| Crystal | Symmetry | Case | Method | Remark | Result | observed |
|---|---|---|---|---|---|---|
| rubidium potassium calcium phosphide RbKCa$_2$P$_2$ | P4mm | - | evGW0@PBEsol | - | computed direct band gap 2.764 eV | - |
| Ge2Si5C | Pmm2 | - | DFT-HSE06 | doubtful | computed direct band gap 0.312 eV | - |
| AlB$_2$PAs$_2$ | Imm2 | -1% uniaxial strain along [010] | optB86b-vdW | - | computed direct band gap 1.282 eV | - |
| CaCsSCl | R3m | - | DD-PBE0 | - | computed direct band gap 5.225 eV | - |
| In3GaSe3S | Cm | at 4 GPa | rVV10 | - | computed direct band gap 0.385 eV | - |
| BClBrI | P21/m | at 2 GPa | HSE06+D3 | - | computed direct band gap 4.301 eV | - |
| HgBa$_2$O$_2$Br$_2$ | C2/m | -1.2% uniaxial strain along [001] | DFT-HSE06 | - | computed direct band gap 5.096 eV | - |
| calcium bismuth hafnium oxide CaBi$_2$HfO$_6$ | R3 | -3.6% biaxial strain in the (0001) plane | DFT (LDA) | - | computed direct band gap 3.210 eV | - |
| potassium gold silver sulfide K$_2$AuAgS$_2$ | C2/m | - | DFT-HSE06 | - | computed direct band gap 2.464 eV | - |
| Ba2LaSbO6 | R-3 | - | DFT-HSE06 | - | computed direct band gap 5.799 eV | - |
| NiAs-type BaO | P6$_3$/mmc | - | PBEsol+D3(BJ)+SOC | - | computed direct band gap 2.381 eV | BaO (NaCl type, Fm-3m): smallest direct gap = 3.98 eV (single crystal, 2 K, direct gap at X point) |
| Zn$_2$Mg$_2$Se$_3$Te | C2 | - | PBE0 | - | computed direct band gap 3.374 eV | - |
| Ag$_3$PO$_4$ | P$\bar{3}$m1 | +1% uniaxial strain along [11-20] | DFT-r2SCAN | - | computed direct band gap 1.144 eV | - |
| barium zinc nitride BaZn$_2$N$_2$ | P$\bar{3}$m1 | - | HISS+SOC | - | computed direct band gap 2.446 eV | - |
| CsSbSe$_2$ | R3m | - | DSH | - | computed direct band gap 1.724 eV | - |
| Na$_2$KBN$_2$ | I4/mmm | - | PBEsol+D3(BJ) | - | computed direct band gap 2.493 eV | - |
| titanium zirconium tin selenide TiZrSnSe$_6$ | R3 | - | DFT-HSE06 | - | computed direct band gap 1.041 eV | - |
| lead tin selenide Pb$_7$SnSe$_8$ | Fm$\bar{3}$m | - | GW (G0W0@r2SCAN) | - | computed direct band gap 0.170 eV | - |
| YK2BiSeS3 | Pm | on the lattice of YTl2BiSeS3 | DFT-r2SCAN | - | computed direct band gap 2.546 eV | - |
| indium aluminum nitride InAl$_5$N$_6$ | P3m1 | - | DFT (LDA) | - | computed direct band gap 1.483 eV | - |
| LuBa$_2$PO$_6$ | Fm$\bar{3}$m | - | DFT-HSE06 | - | computed direct band gap 6.352 eV | - |
| scandium lutetium oxide Sc$_3$LuO$_6$ | P3m1 | - | DFT (LDA) | - | computed direct band gap 3.881 eV | - |
| SnSi$_5$C$_6$ | Pmm2 | - | DD-PBE0 | - | computed direct band gap 1.795 eV | - |
| lead tin selenide Pb$_4$SnSe$_5$ | C2/m | - | vdW-DF3-opt2 | doubtful: the gap is so narrow that the bands may be crossed or inverted | computed direct band gap 0.139 eV | - |
| Ca2Mg2AsS2Cl | Imm2 | - | vdW-DF3-opt1 | - | computed direct band gap 1.766 eV | - |
| cesium tin lead antimonide Cs$_4$Sn$_3$PbSb$_4$ | P3m1 | - | GW (G0W0@r2SCAN) | - | computed direct band gap 0.519 eV | - |
| ZrTeSe2S2 | P-1 | - | DFT (LDA) | - | computed direct band gap 0.451 eV | - |
| yttrium aluminum oxide YAlO$_3$ | R32 | - | DFT-PBEsol | - | computed direct band gap 4.266 eV | - |
| orthorhombic LaScO3 | Pnma | - | evGW0@PBEsol | - | computed direct band gap 7.221 eV | band gap = 6.0 eV (onset of optical conductivity) |
| La$_2$SH$_4$ | R$\bar{3}$m | - | DFT-HSE06 | - | computed direct band gap 2.922 eV; harmonic average of the effective mass of holes over crystal directions 0.301 mₑ | - |
| Zn$_5$Hg$_3$S$_7$Se | P3m1 | - | DFT-HSE06 | - | computed direct band gap 1.318 eV | - |
| NbTaAu$_2$Ag$_4$S$_8$ | P$\bar{4}$m2 | -1% biaxial strain in the (001) plane | DFT-HSE06 | - | computed direct band gap 2.443 eV; E$_{strain}$ 0.972 meV/atom; average in-plane normal stress (+ tensile, − compressive) -0.554 GPa | - |